First-principles data

* Ta2W4Mo in R-3m: PBEsol formation energy from the elements -0.12 eV per atom
* Ni2B (nickel boride) in I4/mcm, tetragonal, pressurized to 1.5 GPa: HSE06 volume 8.5 Å3/atom [experiment: Ni2B (I4/mcm) at ambient pressure: volume 8.82 Å³/atom (diffraction)]